How well do first-principles methods describe Bi2W2O9 (Pbcn)?

Volume: calculated: DFT (r2SCAN) 13.6 Å³/atom; hybrid DFT (HSE06) 13.77 Å³/atom; r2SCAN+rVV10 13.27 Å³/atom; r2SCANh 13.51 Å³/atom | experiment: 13.41 Å³/atom (298 K, diffraction)